We ran MACE-MPA-0 (machine-learned potential) on Sn3GeSi (space group R3m) and found that its elastic constant C44 is 12.76 GPa, its Poisson's ratio (Hill average) is 0.351, its Vickers hardness (empirical estimate) is 2.293 GPa, its longitudinal speed of sound in a polycrystal is 3.585 km/s, its transverse speed of sound in a polycrystal is 1.716 km/s and its elastic Debye temperature is 186.1 K.

We ran GGA-PBEsol on NbRuSi (space group I4mm, #107) and found that its elastic Debye temperature is 482.4 K.

We ran B1WC on Cs2HgPo2 (space group C2/m) (+1.5% uniaxial strain along [001]) and found that its calculated band gap is 1.55 eV.

When SrYLiSe3 (space group Cmcm, #63) is calculated with GGA-PBEsol, the volume is 24.1 Å³ per atom.

We ran r²SCAN on Ba2SrPbPt2O6 (space group Cm, #8) and found that its lowest optical phonon at the zone centre (negative if imaginary) is 29.78 cm⁻¹.

When Ta2CO (space group P-3m1, #164) is calculated with GGA-PBEsol, the lowest optical phonon at the zone centre (negative if imaginary) is 70.93 cm⁻¹, the resistivity from phonons at 300 K (in the basal plane) is 35.73 μΩ cm, the resistivity from phonons at 300 K (along c) is 244.7 μΩ cm, the electron-phonon coupling constant λ is 0.634 and the electrons' mean free path at 300 K is 3.540 nm.

We ran SevenNet-0 (machine-learned potential) on CsLuScF7 (space group Amm2, #38) and found that its shear modulus (Hill average) is 34.90 GPa, its Young's modulus (Hill average) is 90.04 GPa, its highest zone-centre vibration of the computed cell is 486.8 cm⁻¹, its energy of mixing from CsSc2F7 and CsLu2F7 in the Cmmm structure is 1.923 meV/atom, its Poisson's ratio (Hill average) is 0.290 and its longitudinal speed of sound in a polycrystal is 4.876 km/s.

When tetragonal Pt2Si (biaxially strained by -2.4% in the (100) plane) is calculated with HSE12, the volume is 14.9 Å³ per atom. Experiment gives unstrained Pt2Si (I4/mmm) a volume of 15.49 Å³/atom (diffraction).

We ran WC on BaYAgSe3 (space group Cmcm, #63) and found that its formation energy is -1.67 eV per atom.

We ran HSE on ZnP2 (space group Pna21) (on the lattice of HgP2) and found that its calculated smallest direct gap is 2.519 eV. In the lab, unstrained ZnP2 (P41212) shows a smallest direct gap of 2.46 eV (optical spectra).

When AlInSi2S6 (space group Cm, #8) is calculated with HSE06+D3(BJ) (remark: doubtful: the cell and its end members may not have kept one structure), the energy of mixing from InSiS3 and AlSiS3 in the C2/m structure is -7.592 meV/atom.

We ran r²SCAN on wurtzite-derived Mg2PN3 (biaxially strained by +1% in the (100) plane) and found that its volume is 10.9 Å³ per atom. As measured, unstrained Mg2PN3 (Cmc21) has a volume of 10.87 Å³/atom (diffraction).

When Ba2TlSbO6 (space group I4/m, #87) (at 8 GPa) is calculated with HSE12s+SOC, the calculated band gap is 2.28 eV.

When CuAgGa4As2Te4 (space group C222, #21) is calculated with HISS, the volume is 26.5 Å³ per atom.

We ran SCAN on Zn2STe (space group P3m1, #156) and found that its electron effective mass is 0.17 electron masses.

We ran PET-OMat-S (machine-learned potential) on Mg4Pt3AuAlGa (space group P1, #1) and found that its bulk modulus is 92 GPa.